{"formula": "YI3", "case": "sheet", "xc": "HSE06", "electron affinity [eV]": 3.15}
{"formula": "Cr₄AlCuS₈", "sg": "F4̄3m", "case": "at 4 GPa", "experiment": "Cr4AlCuS8 (F-43m) at ambient pressure: ordered moment 2.2 μB (for Cr, 2 K, powder neutron diffraction)", "xc": "SCAN", "largest spin moment on one atom [μB]": 2.924}
{"formula": "Ta₂LiAgO₆", "sg": "Cmmm", "case": "at 6 GPa", "xc": "PBE", "lattice constant a [Å]": 7.677, "lattice constant b [Å]": 7.724, "lattice constant c [Å]": 3.945, "density [g/cm³]": 8.131, "mean distance to the nearest neighbour [Å]": 2.072, "shortest distance from Ta to its first shell of neighbours [Å]": 1.973}
{"formula": "ordered Zr₀.₂₅Ti₀.₇₅O₂", "sg": "C222", "case": "+3% uniaxial strain along [001], other dimensions held", "xc": "PBEsol", "energy relative to the unstrained cell [meV/atom]": 9.079, "uniaxial stress, positive in tension [GPa]": 8.309}
{"formula": "t-Te", "case": "-3% uniaxial strain along [1-100]", "experiment": "unstrained Te (A8, P3121): density 6.2 g/cm³ (293 K); unstrained Te (hex, P3121): a = 4.45 Å", "xc": "PBE+D3(BJ)", "lattice constant a [Å]": 4.224, "lattice constant c [Å]": 6.022, "density [g/cm³]": 6.701, "mean distance to the nearest neighbour [Å]": 2.918, "shortest distance from Te to its first shell of neighbours [Å]": 2.918, "longest distance from Te to its first shell of neighbours [Å]": 2.926}
{"formula": "wurtzite InAs", "experiment": "InAs (F-43m): formation enthalpy -58.6 kJ/mol (298 K)", "xc": "SCAN", "energy of formation [eV per atom]": -0.32}
{"formula": "CoW₅", "sg": "Cmmm", "case": "at 2.5 GPa", "xc": "LDA", "density of states within about 0.2 eV of the Fermi level [states/eV per atom]": 0.968, "spin polarisation near the Fermi level [%]": -17.48, "largest spin moment on one atom [μB]": 1.002}
{"formula": "NdOCl", "sg": "Cmme", "experiment": "NdOCl (P4/nmm): volume 18.25 Å³/atom (diffraction)", "xc": "PBEsol", "volume [Å³ per atom]": 17.6}
{"formula": "Pd₃Pt₃La₂", "sg": "P4̄m2", "case": "-2% biaxial strain in the (100) plane", "xc": "PW91", "remark": "doubtful", "density of states within about 0.2 eV of the Fermi level [states/eV per atom]": 0.387}
{"formula": "FeO", "sg": "Fm-3m", "case": "+4.5% uniaxial strain along [111]", "xc": "PBEsol", "net moment [μB per atom]": 2.00}
{"formula": "Al₂Ni₃Ti₃", "sg": "Pm", "case": "-1% biaxial strain in the (001) plane", "xc": "r2SCAN+rVV10", "density of states within about 0.2 eV of the Fermi level [states/eV per atom]": 0.800}
{"formula": "Ti4NbN5", "sg": "C2/m", "case": "+2.25% biaxial strain in the (100) plane", "xc": "PET-OMAD-S (machine-learned potential)", "energy relative to the unstrained cell [meV/atom]": 13.18, "mean in-plane stress, positive in tension [GPa]": 9.515}
{"formula": "Mo₂LaLiO₈", "sg": "I4̄", "case": "at 4 GPa", "xc": "HSE06@PBE", "theoretical band gap [eV]": 5.27}
{"formula": "ReMoS₄", "case": "2D slab, +1.6% biaxial strain in its plane", "xc": "PBE", "remark": "doubtful: the average over energy may be far from the value at the Fermi level itself, and can even change the other way", "density of states within about 0.2 eV of the Fermi level [states/eV per atom]": 0.589}
{"formula": "ordered WSe₁.₅Te₀.₅", "sg": "P3m1", "xc": "HSE06@PBE", "theoretical smallest direct gap [eV]": 1.635}
{"formula": "2H-InCuO₂", "sg": "P6₃/mmc", "xc": "PBE", "energy of formation [eV per atom]": -1.14}
{"formula": "BaCaF2Cl2", "sg": "R3m", "xc": "SevenNet-l3i5 (machine-learned potential)", "remark": "without LO-TO splitting", "top optical phonon [cm⁻¹]": 285}
{"formula": "AuPt", "sg": "Pm3̄m", "xc": "PBEsol", "volume [Å³ per atom]": 16.0}
{"formula": "Zn₂Ta", "sg": "Fd3̄m", "xc": "PBE", "volume [Å³ per atom]": 14.9}
{"formula": "AuPtTi₂", "sg": "P4/mmm", "case": "on the lattice of Ti2PtCu", "xc": "SCAN", "density of states within about 0.2 eV of the Fermi level [states/eV per atom]": 1.246}
{"formula": "VCrSe₄", "sg": "Imma", "xc": "PBE", "energy of formation [eV per atom]": -0.53}
{"formula": "HfTiN", "sg": "Cmmm", "xc": "PBEsol", "lattice constant a [Å]": 6.959, "lattice constant b [Å]": 7.472, "lattice constant c [Å]": 3.119, "density [g/cm³]": 9.844, "mean distance to the nearest neighbour [Å]": 2.119, "shortest distance from Ti to its first shell of neighbours [Å]": 2.086}
{"formula": "AlN", "sg": "P6₃/mmc", "experiment": "AlN (F-43m): smallest direct gap 5.93 eV (film, spectroscopic ellipsometry)", "xc": "GW (G0W0 from PBE)", "theoretical smallest direct gap [eV]": 6.535}
{"formula": "NbLaBa₂O₆", "sg": "C2/m", "case": "+1.5% biaxial strain in the (010) plane, other dimensions held", "xc": "r2SCAN", "mean distance to the nearest neighbour [Å]": 2.204, "shortest distance from La to its first shell of neighbours [Å]": 2.403, "longest distance from La to its first shell of neighbours [Å]": 2.429}